First-principles data

At the PET-MAD-S 1.6 (machine-learned potential) level, W2MoSi5Ge in P1 shows a shear modulus (Hill average) of 145.3 GPa, a Young's modulus (Hill average) of 348.4 GPa, a highest zone-centre vibration of the computed cell of 419.4 cm⁻¹ and an energy of mixing from W2MoSi6 and W2MoGe6 in the C222 structure of 18.47 meV/atom.

At the r2SCAN+D4 level, tetragonal cadmium selenide in P4/nmm, #129 shows a shear modulus (Hill average) of 13.54 GPa, a Young's modulus (Hill average) of 35.22 GPa, an elastic constant C11 of 57.25 GPa, an elastic constant C12 of 45.65 GPa, an elastic constant C13 of 22.50 GPa and an elastic constant C33 of 23.44 GPa. Experimentally, CdSe (P63mc) has a shear modulus of 15.3 GPa and a Young's modulus of 50 GPa.

According to PET-OMat-S (machine-learned potential), monoclinic ordered NiGe0.5Si0.5 in P21/m, #11 has a shear modulus (Hill average) of 55.37 GPa, a Young's modulus (Hill average) of 147.4 GPa, a Poisson's ratio (Hill average) of 0.331, a longitudinal speed of sound in a polycrystal of 5.591 km/s, a transverse speed of sound in a polycrystal of 2.808 km/s and an elastic Debye temperature of 399.8 K.

According to PET-OMat-S+D3(BJ) (machine-learned potential), triclinic Au2Rb2ICl5 in P1, #1 has a shear modulus (Hill average) of 5.18 GPa, a Young's modulus (Hill average) of 13.89 GPa, a highest zone-centre vibration of the computed cell of 327.6 cm⁻¹, an energy of mixing from RbAuI3 and RbAuCl3 in the C2/m structure of -1.111 meV/atom, a Poisson's ratio (Hill average) of 0.339 and a longitudinal speed of sound in a polycrystal of 2.143 km/s.

According to PBE, rhombohedral Al2GaInO6 in R3, #146 has a shear modulus (Hill average) of 93.70 GPa, a Young's modulus (Hill average) of 242.3 GPa, a highest zone-centre vibration of the computed cell of 658.3 cm⁻¹, an energy of mixing from GaAlO3 and InAlO3 in the R32 structure of 4.573 meV/atom, a Poisson's ratio (Hill average) of 0.293 and a longitudinal speed of sound in a polycrystal of 7.635 km/s.

According to PBEsol, orthorhombic GaCuPCl in I212121, #24 has a shear modulus (Hill average) of 24.60 GPa and a Young's modulus (Hill average) of 63.26 GPa.

According to SevenNet-l3i5 (machine-learned potential), orthorhombic Pt3Ni2La in Cmmm, #65 has a shear modulus (Hill average) of 56.72 GPa, a Young's modulus (Hill average) of 151.2 GPa, a highest zone-centre vibration of the computed cell of 242.2 cm⁻¹, an energy of mixing from LaNi5 and LaPt5 in the P6/mmm structure of -43.05 meV/atom, a Poisson's ratio (Hill average) of 0.333 and a longitudinal speed of sound in a polycrystal of 4.108 km/s.

According to PBEsol, tetragonal silver aluminum telluride in I-42d, #122 has a shear modulus (Hill average) of 17.58 GPa, a Young's modulus (Hill average) of 47.21 GPa, an elastic constant C11 of 66.19 GPa, an elastic constant C12 of 42.24 GPa, an elastic constant C13 of 42.94 GPa and an elastic constant C33 of 62.65 GPa.

At the LDA level, chalcopyrite copper indium diselenide in I-42d, #122 (remark: doubtful) shows a shear modulus (Hill average) of 23.94 GPa, a Young's modulus (Hill average) of 64.32 GPa, an elastic constant C11 of 87.26 GPa, an elastic constant C12 of 58.67 GPa, an elastic constant C13 of 58.95 GPa and an elastic constant C33 of 87.59 GPa. Experiment gives it a shear modulus of 21.81 GPa (polycrystal, 295 K, from pulse-echo speeds of sound) and a Young's modulus of 68.8 GPa (chalcopyrite, ultrasound).

According to PET-OMAD-S+D3(BJ) (machine-learned potential), Hf2TiSnS8 in P2/m has a shear modulus (Hill average) of 31.37 GPa, a Young's modulus (Hill average) of 77.12 GPa and a Poisson's ratio (Hill average) of 0.229.

At the MACE-MPA-0 (machine-learned potential) level, trigonal Zn5Ni5Ca2 in P-3m1, #164 shows a shear modulus (Hill average) of 42.68 GPa, a Young's modulus (Hill average) of 109.5 GPa, an elastic constant C11 of 133.6 GPa, an elastic constant C12 of 55.47 GPa, an elastic constant C13 of 55.16 GPa and an elastic constant C33 of 161.6 GPa.

According to r2SCAN, Li2SrGeS4 in I-42m has a shear modulus (Hill average) of 25.36 GPa, a Young's modulus (Hill average) of 63.99 GPa, an elastic constant C11 of 87.61 GPa, an elastic constant C12 of 28.16 GPa, an elastic constant C13 of 30.39 GPa and an elastic constant C33 of 56.86 GPa.

At the PET-OMAD-S (machine-learned potential) level, monoclinic Zr6ScMgSi8 in C2, #5 shows a shear modulus (Hill average) of 77.65 GPa, a Young's modulus (Hill average) of 192.0 GPa, a highest zone-centre vibration of the computed cell of 403.3 cm⁻¹ and an energy of mixing from ScZr3Si4 and MgZr3Si4 in the Imm2 structure of 1.858 meV/atom.

According to EAM (force field), trigonal Al3NiFe2 in P-3m1, #164 has a shear modulus (Hill average) of 34.37 GPa, a Young's modulus (Hill average) of 89.99 GPa, a highest zone-centre vibration of the computed cell of 294.5 cm⁻¹, an energy of mixing from FeAl and NiAl in the Pm-3m structure of -11.03 meV/atom, a Poisson's ratio (Hill average) of 0.309 and a longitudinal speed of sound in a polycrystal of 4.899 km/s.

At the EAM (force field) level, L12 Au3Pd in Pm-3m, #221 shows a shear modulus (Hill average) of 33.56 GPa, a Young's modulus (Hill average) of 94.60 GPa, an energy of mixing from Pd and Au in the Fm-3m structure of -28.46 meV/atom, a Poisson's ratio (Hill average) of 0.409, a longitudinal speed of sound in a polycrystal of 3.517 km/s and a transverse speed of sound in a polycrystal of 1.379 km/s.

At the LDA level, rhombohedral Al2GaScO6 in R3, #146 shows a shear modulus (Hill average) of 110.8 GPa, a Young's modulus (Hill average) of 286.5 GPa, an elastic constant C11 of 409.0 GPa, an elastic constant C12 of 180.8 GPa, an elastic constant C13 of 133.3 GPa and an elastic constant C33 of 364.8 GPa.